Calculated properties

r²SCAN+rVV10 run on Ca2O6SiTi (Fm-3m) finished: V/N = 10 A^3/atom [experiment: volume 10.17 Å³/atom (diffraction)]
DFT-r2SCAN run on Cu2P2Sr (I4/mmm) finished: rms group velocity of electrons at the Fermi energy = 4.38 10⁵ m/s, ωp,mid/ωp,min = 1.0
DFT-r2SCAN run on alpha-INTi finished: theoretical density = 4.82 g/cm^3, crystal binding energy relative to isolated atoms = 4.93 eV atom⁻¹
DFT-r2SCAN run on B2OsRu (P-3m1) finished: magnetic moment = 0.0 μ_B/atom